Computed values

cubic Ag (metallic silver) (Fm-3m) | r2SCAN+rVV10 | volume per atom 16.9 Å³ per atom; vs experiment: volume 17.05 Å³/atom (293 K, diffraction)